Calculated properties

Ra2ZnF6 (space group P-3m1); HSE06; calculated energy gap 7.63 eV
BaSrCuAg (space group F-43m), constrained to the BaSrPdAg lattice; HSE06; calculated energy gap 0.00 eV
HfPdAgCd (space group F-43m); vdW-DF-cx; calculated energy gap 0.00 eV
Sr2LuWO6 (space group C2/m), +4.5% shear, axes [100] and [010]; MS1; calculated energy gap 0.00 eV
PdNi2Al (space group P4/mmm), P = 2.5 GPa; HSE12 (remark: doubtful: the cell isn't fully relaxed); calculated energy gap 0.00 eV
ZrCoPtZn (space group F-43m); HSE06; calculated energy gap 0.00 eV
TlAlPAs (space group R3m); HSE06; calculated energy gap 0.75 eV
ZrPd (space group P4/nmm); HSE06; calculated energy gap 0.00 eV
GeSi8C (space group R3m), P = 16 GPa; HSE06; calculated energy gap 0.00 eV
Sr3CaN2Br2 (space group R-3m); DSH; calculated energy gap 2.99 eV
YHfB4 (space group P6/mmm), periodic 1/1 multilayer; rMS-RPBEl; calculated energy gap 0.00 eV
Sc2RuZn2 (space group I4/mmm); HSE06; calculated energy gap 0.00 eV
Ta4CuNiAl4 (space group Amm2); mBEEF; calculated energy gap 0.00 eV
MnIr2Al (space group Fm-3m), constrained to the MnCo2Al lattice; vdW-DF2; calculated energy gap 0.00 eV
cobalt(III) bromide (CoBr3) (space group C2/m); evGW0@r2SCAN; calculated energy gap 2.70 eV
MgLa2SiO6 (space group C2/m), constrained to the MgLa2TiO6 lattice; HSE06; calculated energy gap 5.20 eV
BeCdGe2As4 (space group I-4), +1% uniaxial strain along [001]; DSH+SOC; calculated energy gap 0.88 eV
Cd2HgZnS4 (space group P3m1); DD-RSH-CAM; calculated energy gap 2.10 eV
zirconium titanate (ZrTiO4) (space group C2), biaxially strained by +3% in the (001) plane, cell otherwise fixed; HSE06; calculated energy gap 4.45 eV [experimental value: unstrained ZrTiO4 (alloy, Pbcn): band gap = 3.65 eV (diffuse reflectance at room temperature)]
CoAlCu (space group I4mm); HSE06; calculated energy gap 0.00 eV
CsK2InCl6 (space group R-3); MS2; calculated energy gap 4.43 eV
low cristobalite (silica); GLLB-SC; calculated energy gap 9.95 eV [experimental value: SiO2 (hexagonal, P3121): band gap = 8.9 eV (direct)]
CsK3Cl4 (space group Cmmm); HISS+SOC; calculated energy gap 6.86 eV
Na5NCl2 (space group R-3m); r2SCAN (remark: doubtful: the gap is so narrow that the bands may be crossed or inverted); calculated energy gap 0.13 eV
Cs2RbI3 (space group P-3m1); HSE06; calculated energy gap 4.82 eV
Mg3HgSSe3 (space group Amm2); DD-PBE0; calculated energy gap 2.51 eV
Ba2Se3 (space group I41md); SOGGA; calculated energy gap 0.56 eV
Rb2NbSeCl5 (space group I4mm), P = 2 GPa; HSEsol; calculated energy gap 2.35 eV
RbNaSc2S4 (space group P-6m2); r2SCAN; calculated energy gap 2.10 eV
TiZr2Si2 (space group P4/mbm); SOGGA11; calculated energy gap 0.00 eV
AlSiO3 (space group P-31m); r2SCAN+D3(BJ); calculated energy gap 5.91 eV
BaMgSn (space group P4/nmm); r2SCAN; calculated energy gap 0.00 eV